Q: What does HSEsol give for ZrSnTe (P4/nmm)?
A: The computed bandgap is 0.00 eV.

Task: estimate the r2SCAN+D3(BJ) result for ordered Sb2S1.5Te1.5 (C2/m, monoclinic) (-2% biaxial strain in the (001) plane).
Answer: computed bandgap 0.00 eV

Task: estimate the HSE06@PBE result for PbZnI4 (P3m1, trigonal).
Answer: computed bandgap 1.98 eV

In experiments on unstrained GaSb (zinc blende, F-43m), the band gap is 0.72 eV (300 K, optical absorption).
Q: What does DFT (r2SCAN) give for GaSb (-2% biaxial strain in the (001) plane)?
A: The computed bandgap is 0.59 eV.

Q: What does vdW-DF-cx give for La2TiNiO6 (Fm-3m, cubic)?
A: The computed bandgap is 0.83 eV.

In the lab, SrAl4O7 (C2/c) shows an optical gap of 5.11 eV (powder, doped with 15% Dy3+, combustion synthesis, UV absorption).
Q: What does DFT (PBE) give for SrAl4O7 (C2/c, monoclinic) (-2.4% uniaxial strain along [100])?
A: The computed bandgap is 3.96 eV.

Task: estimate the DFT (PBE) result for TlGaSeTe (Amm2).
Answer: computed bandgap 0.53 eV

Task: estimate the DFT (PBEsol) result for In2Sn2O7 (Fd-3m) (at 6 GPa).
Answer: computed bandgap 0.61 eV

Q: What does DFT (LDA) give for MgCd2ZnO4 (Cm) (at 10 GPa)?
A: The computed bandgap is 0.35 eV.

Task: estimate the GW (G0W0 from PBE) result for Al3PAs2 (I-4m2, tetragonal).
Answer: computed bandgap 2.09 eV

Task: estimate the DFT (r2SCAN) result for Sn2PtS3Se3 (Cm, monoclinic) (+2.4% biaxial strain in the (001) plane, other dimensions held).
Answer: computed bandgap 1.15 eV

In experiments on InSn (phase not stated), the band gap is 0 eV (a metal, no gap).
Q: What does DFT (PBE) give for InSn (Cmme)?
A: The computed bandgap is 0.00 eV.

Task: estimate the PBE+D3(BJ) result for AuAlCl4 (C2/m) (at 4 GPa).
Answer: computed bandgap 1.63 eV

Q: What does DFT (PBE) give for Co4Pd (Immm, orthorhombic)?
A: The computed bandgap is 0.00 eV.

Task: estimate the TASK result for Li3SbO4 (Pmn21, orthorhombic) (at 3 GPa).
Answer: computed bandgap 4.29 eV

When Cd0.25Zn0.75O (alloy, P63mc) is measured, the band gap is 2.46 eV (film, near-band-edge luminescence).
Q: What does HSE06@PBE give for ordered Cd0.25Zn0.75O (Cm, monoclinic) (+2.25% biaxial strain in the (001) plane)?
A: The computed bandgap is 1.81 eV.